Computed values

- CdSiSeTe2, ultrathin sheet, two layers, turned 180°, Te over Se: rev-vdW-DF2 lattice constant a 3.820 Å, mean distance to the nearest neighbour 2.779 Å, height between the outermost atoms 17.25 Å, spacing of the two layers' centres 10.36 Å
- SbBiSeTe2, ultrathin sheet: PBE+D3(BJ) lattice constant a 4.218 Å, mean distance to the nearest neighbour 3.010 Å, height between the outermost atoms 7.180 Å
- WS2, sheet, two layers, turned 180°, S over W: rev-vdW-DF2 lattice constant a 3.170 Å, mean distance to the nearest neighbour 2.417 Å, height between the outermost atoms 9.387 Å, spacing of the two layers' centres 6.231 Å
- CsCl-type cesium bromide: r²SCAN lattice constant a 4.324 Å, density 4.372 g/cm³, mean distance to the nearest neighbour 3.744 Å, mean distance from Cs to its 8 nearest neighbours 3.744 Å; vs observed: a = 4.296 Å (CsCl type), density = 4.44 g/cm³ (CsCl type, 293 K)
- tungsten diselenide, ultrathin sheet, two layers, turned 180°, Se over W: rev-vdW-DF2 lattice constant a 3.300 Å, mean distance to the nearest neighbour 2.543 Å, height between the outermost atoms 9.952 Å, spacing of the two layers' centres 6.584 Å
- BiInSeTe2, ultrathin sheet, two layers, parallel, Te over In: PBE+D3(BJ) lattice constant a 4.219 Å, mean distance to the nearest neighbour 2.959 Å, height between the outermost atoms 16.85 Å, spacing of the two layers' centres 9.910 Å
- MgSn2Br6 (space group P-31m): LDA lattice constant a 7.020 Å, lattice constant c 6.208 Å, density 4.646 g/cm³, mean distance to the nearest neighbour 2.715 Å, mean distance from Br to its 3 nearest neighbours 2.837 Å
- hexagonal InGaO3 (space group P63/mmc): LDA lattice constant a 3.300 Å, lattice constant c 11.95 Å, density 6.854 g/cm³, mean distance to the nearest neighbour 1.974 Å, mean distance from In to its 6 nearest neighbours 2.172 Å; vs observed: a = 3.31, c = 12.039 Å (diffraction)